In the lab, InGaO3 (β-Ga2O3 type, C2/m) shows a band gap of 3.3 eV (approximate). InGaO3 in R-3 was studied in DFT (PBE), where its calculated bandgap energy equals 1.5 eV.

InGaAl2Se6 in Cm was studied in DFT (PBE), where its calculated bandgap energy equals 0.8 eV.

Pb2TiSnO6 in P4/mmm was studied in PBE+U, where its calculated bandgap energy equals 2.2 eV.

Measurements on Mg0.25Zn0.75O (alloy, P63mc) find a band gap of 3.83 eV (film, optical absorption). Within r2SCAN meta-GGA, ordered Mg0.25Zn0.75O in Pmm2 (-1.6% uniaxial strain parallel to [100]) is found to have a calculated bandgap energy of 1.7 eV.

ZrGeSi2O8 in C2/m was studied in HSE06@PBE, where its calculated bandgap energy equals 5.2 eV.

When unstrained InPS4 (I-4) is measured, the band gap is 3.44 eV. InPS4 in I-4 (+1% uniaxial strain parallel to [100]) was studied in DFT-LDA, where its calculated bandgap energy equals 2.1 eV.

ordered Na0.5Li0.5S in P6_3/mmc ((0001)-plane biaxial strain: +3%, cell clamped out of plane) was studied in HSE06@PBE, where its calculated bandgap energy equals 2.1 eV.

SnPbCl4 in P2/m was studied in rev-vdW-DF2, where its calculated bandgap energy equals 2.2 eV.

Measurements on CsLiMoO4 (F-43m) find an optical gap of 4.2 eV (single crystal, optical absorption edge). cubic CsLiMoO4 was studied in r²SCAN0, where its calculated bandgap energy equals 7.0 eV.

calcite-type GaBO3 was studied in DFT (PBEsol), where its calculated bandgap energy equals 4.2 eV.

A two-dimensional crystal of ordered In0.5Ga0.5Se was studied in HSE06@PBE, where its calculated bandgap energy equals 2.5 eV.

Within DFT (PBEsol), ordered Mg0.75Zn0.25O in Cmmm ((001)-plane biaxial strain: -3%, cell clamped out of plane) is found to have a calculated bandgap energy of 3.7 eV.